Compound & Space group & Case & Functional & Calculated band gap [eV] & observed \\
\hline
beta-O & R-3m & pressurized to 1.5 GPa & optB88-vdW & 0.38 & - \\
PbGe₃O₈ & C2/m & -1.6% uniaxial strain parallel to [010] & r²SCAN & 1.15 & - \\
Na₂CuSbS₄ & Fmm2 & - & HSE & 1.78 & - \\
HfPd₆Ge₆ (hafnium palladium germanide) & P6/mmm & - & GGA-PBEsol & 0.00 & - \\
Be₂Zn₃Se₅ (beryllium zinc selenide) & R3m & - & mTASK & 3.67 & - \\
ZnHgV₂O₇ (zinc mercury vanadium oxide) & C2 & C2-type order, 33% pairs of dissimilar atoms & MVS & 2.50 & - \\
TaNi6Cd & P4/mmm & -2% biaxial strain in the (001) plane & r²SCAN & 0.00 & - \\
TiNbMo₁₄ intermetallic & Cmmm & +3% uniaxial strain parallel to [001] & GGA-PBEsol & 0.00 & - \\
PdTi intermetallic & Pm-3m & pressurized to 16 GPa & HSE03 & 0.00 & - \\
Pd₃InSn₂ intermetallic & P-6m2 & - & BLYP & 0.00 & - \\
Ag₄TiGeSe₂Te₄ & Cm & in the Ag₄SiGeSe₂Te₄ lattice & HSE & 0.68 & - \\
Ga₄Al₂AsSb₅ & C2 & -1% (001) biaxial strain & GGA-PBEsol & 0.48 & - \\
Ni₂ZrSnO₆ (nickel zirconium tin oxide) & R3 & (0001)-layered antiferromagnetic order & sX-LDA & 5.07 & - \\
Pb3SSe2 & P-3m1 & +1.5% biaxial strain in the (0001) plane, other dimensions held & PBEsol0 & 1.23 & - \\
C₇H₇NO₂Se₄ & P2₁/c & in the C₇H₇NO₂S₄ lattice & revM06 & 3.67 & - \\
Sc₂InGaO₆ (scandium indium gallium oxide) & R-3 & R-3-type order, 33% pairs of dissimilar atoms & TPSS & 3.37 & - \\
Li₂MgI₄ (lithium magnesium iodide) & P-1 & - & HSE & 3.38 & - \\
PuSe2 & P4/nmm & +1.5% biaxial strain in the (001) plane, other dimensions held & PBEsol+SOC & 0.00 & - \\
Cu2ZnSnS4 & I-4 & -3.6% uniaxial strain along [110], other dimensions held & SG4 & 0.23 & - \\
Nb₃Ru₄In intermetallic & R-3m & +1.5% (0001) biaxial strain & HSE & 0.00 & - \\
Ag4Cu5Al3 & P3m1 & - & GGA-PBEsol & 0.00 & - \\
BaPdAs (barium palladium arsenide) & P-6m2 & - & sX-LDA & 0.00 & - \\
Bi₂SeO₆ & Ccce & - & TASK & 3.43 & - \\
ferroelectric LiTaO₃ & R3c & +1% uniaxial strain parallel to [1-100] & HSE & 5.28 & unstrained LiTaO3 (R3c): band gap = 4.5 eV (UV absorption edge) \\